Simulation summary

| crystal | symmetry | system | method | remark | calculated bandgap energy [eV] | measured |
|---|---|---|---|---|---|---|
| Be5Ti | P6/mmm, No. 191 | fixed Be5Zr cell | r2SCAN meta-GGA | - | 0.00 | - |
| TaVIr2O8 | Immm, No. 71 | - | PBEsol+SOC | - | 0.00 | - |
| MnSTe | F-43m, No. 216 | fixed ReSTe cell | PBEsol+DMFT | - | 0.00 | - |
| BaGeAs2O8 | C2/m, No. 12 | -0.5% biaxial strain parallel to (001) | SCAN | - | 3.80 | - |
| CdGaAsSe | R3m | - | DFT (PBEsol) | doubtful: the gap is so narrow that the bands may be crossed or inverted | 0.13 | - |
| ScAl2Ga2N5 | R3m, No. 160 | - | MN12-SX | - | 3.72 | - |
| Hf3ZrO8 | Pm, No. 6 | - | HSE06 hybrid DFT | - | 4.78 | - |
| CaPd2PSi | I4mm | - | HSE06 hybrid DFT | - | 0.00 | - |
| Au2AgZn | P4/mmm, No. 123 | - | DFT (PBEsol) | - | 0.00 | - |
| K2Li2STe | P4mm | - | HSE06 hybrid DFT | - | 3.33 | - |
| CdSiAs2 | P-4m2, No. 115 | - | DFT-LDA | - | 0.00 | CdSiAs2 (I-42d): band gap 1.6 eV |
| AuNiSb | F-43m, No. 216 | - | MS1 | - | 0.00 | - |
| PtPdSe4 | C2/m, No. 12 | -1.5% biaxial strain parallel to (100) | HSE06+D3(BJ) | - | 0.00 | - |
| AgSnSb | P3m1, No. 156 | - | HSE06 hybrid DFT | - | 0.00 | - |
| SrLaPd2As2 | C2/m | - | r²SCAN+SOC | - | 0.00 | - |
| Sr3LaFe4C4 | I4mm, No. 107 | - | HSE06 hybrid DFT | - | 0.00 | - |
| SrSnO3 | Imma, No. 74 | +4.5% shear deformation between [001] and [100] | HSE06 hybrid DFT | - | 3.50 | unstrained SrSnO3 (Pnma): band gap 4.0 eV (approximate value) |
| Zn3TaVO8 | Cmc21, No. 36 | - | r2SCAN meta-GGA | - | 3.30 | - |
| GeSiCSn | R3m, No. 160 | - | HSE06 hybrid DFT | - | 0.00 | - |
| Sr3Ca2Bi2O2 | P-4m2 | - | HSE06 hybrid DFT | - | 1.19 | - |
| NiAs-type TiAs | P63/mmc | at 4 GPa | DFT-LDA | - | 0.00 | - |
| ZrTiNb2N4 | Pmmm, No. 47 | fixed ZrTiV2N4 cell | DFT (PBEsol) | - | 0.00 | - |
| Al5AgSe8 | F-43m, No. 216 | - | SCAN+rVV10 | - | 0.99 | - |
| TiLi2 | P6/mmm, No. 191 | fixed TiAg2 cell | HSE06 hybrid DFT | - | 0.00 | - |
| Cs2PdO2 | Cmc21 | - | r²SCAN0 | - | 3.53 | - |
| CaRhCoP2 | I-4m2 | - | HSE06 hybrid DFT | - | 0.00 | - |
| Ga2Se3 | I41md, No. 109 | (001) in-plane biaxial strain of +2.4%, no out-of-plane cell relaxation | GW (G0W0 from r²SCAN) | - | 3.13 | unstrained Ga2Se3 (phase not stated): band gap 2.0 eV |
| MgIn2SnAs4 | I-42m, No. 121 | +0.5% biaxial strain parallel to (001) | HSE06 hybrid DFT | - | 0.79 | - |
| Sc2FeRuIn2 | Amm2, No. 38 | - | DFT-LDA | - | 0.00 | - |
| CdBr3 | C2 | - | GW (G0W0 from HSE06) | - | 5.07 | - |
| Cd2HgZnS4 | R3m, No. 160 | +3% [1-100] uniaxial strain | vdW-DF-C09 | - | 0.58 | - |
| LaAlH6 | Fm-3m, No. 225 | - | EV93 | - | 2.71 | - |